Compound & Space group & System & Method & Remark & Result & experiment \\
\hline
Bi2Te3 & R-3m & sheet, 1 layer & HSE & - & electron affinity 4.23 eV & Bi2Te3 (R-3m): electron affinity 5.2 eV \\
CoCuAl2 & P4/mmm & (110) surface, 4.0 Å film & GGA-PBEsol & - & density of states within about 0.2 eV of the Fermi level 0.760 states/eV per atom; spin polarisation near the Fermi level -30.63 %; largest spin moment on one atom 0.604 μB & - \\
CdHgSeTe & P3m1 & (11-20)-oriented surface, film 4.6 angstroms in thickness & GGA-PBE & - & surface energy 0.09 J/m2 & - \\
SnGeSi14 & R3 & - & GGA-PBE & doubtful: it includes the strain energy of another functional's geometry & formation energy 0.22 eV/atom & - \\
vulcanite CuTe & Pmmn & - & rVV10 & - & volume 23.7 Å³/atom & volume 21.37 Å³/atom (diffraction) \\
MoSSe & P63mc & ultrathin sheet, 1-layer-thick film & optB88-vdW & doubtful & ionization potential 5.52 eV & - \\
Zn2GaAl3O8 & R-3m & neutral Zn vacancy, 28-atom cell & GGA-PBEsol & - & net spin moment of the cell 2 μB; largest spin moment on one atom 0.383 μB & - \\
rocksalt ScN & - & - & GGA-PBEsol & - & density of states within about 0.2 eV of the Fermi level 0.029 states/eV per atom & - \\